Calculated properties

BaSSe(010) surface (space group Cc), 7.4 Å thick; PBE+D3; IP 3.8 eV
CdSSe<sub>3</sub>Te<sub>2</sub>Zn<sub>5</sub> (space group Cm); Stillinger-Weber (force field); Voigt–Reuss–Hill shear modulus 32.31 GPa; modulus of elasticity (Hill average) 84.47 GPa; maximum phonon frequency at Γ (simulation cell) 413.1 cm-1; ΔE<sub>mix</sub> vs. Cm CdZn<sub>5</sub>S<sub>3</sub>Se<sub>3</sub> and Cm CdZn<sub>5</sub>Te<sub>3</sub>Se<sub>3</sub> 3.601 meV/atom; Poisson's ratio (Hill) 0.307; v<sub>L</sub> (polycrystal) 4.664 km/s
NaO3I (space group P213); PBE+D4; hole effective mass (harmonic mean over directions) 2.386 m₀
GeSc<sub>4</sub>Te<sub>7</sub> (space group P-3m1), substitutional Sb on the Te site (site 4 of 4), 1 of 21 replaced; rev-vdW-DF2; substitutional energy 1.1 eV
ZnV2O6 (space group C2); PBE+U; calculated maximum gap around the Fermi energy 2.681 eV; calculated occupied-unoccupied gap 2.681 eV; vs lab value: ZnV2O6 (C2/m): band gap = 2.09 eV (powder, diffuse reflectance)
C54 Si<sub>2</sub>Ti(100) surface (space group Fddd), 3.6 Å thick; DFT (PBE) (remark: doubtful: it includes the strain energy of another functional's geometry); surface energy 1.9 J/m^2
WSSe (space group Cm), sheet, 3 layers; MACE-MPA-0+D3(BJ) (machine-learned potential); cleavage energy E<sub>cl</sub> 0.5 J/m^2
Sb<sub>2</sub>SeTe<sub>2</sub> (space group R3m), sheet, 2-layer slab; HSE06@PBE (remark: doubtful); IP 5.3 eV